{"compound": "ZrBeSi", "space_group": "P63/mmc", "method": "anisotropic Eliashberg theory in PBEsol", "superconducting transition temperature from anisotropic Eliashberg theory [K]": 0.0}
{"compound": "fluorite-type NbH2", "method": "anisotropic Eliashberg theory in PBEsol", "superconducting transition temperature from anisotropic Eliashberg theory [K]": 0.6}
{"compound": "SrZnAl3", "space_group": "I4mm", "method": "anisotropic Eliashberg theory in PBEsol", "superconducting transition temperature from anisotropic Eliashberg theory [K]": 0.0}
{"compound": "A15 Mo3Al", "space_group": "Pm-3n", "method": "anisotropic Eliashberg theory in PBEsol", "superconducting transition temperature from anisotropic Eliashberg theory [K]": 0.0, "experimental value": "superconducting temperature = 0.58 K"}
{"compound": "L10 PtHg", "method": "anisotropic Eliashberg theory in PBEsol", "superconducting transition temperature from anisotropic Eliashberg theory [K]": 0.0}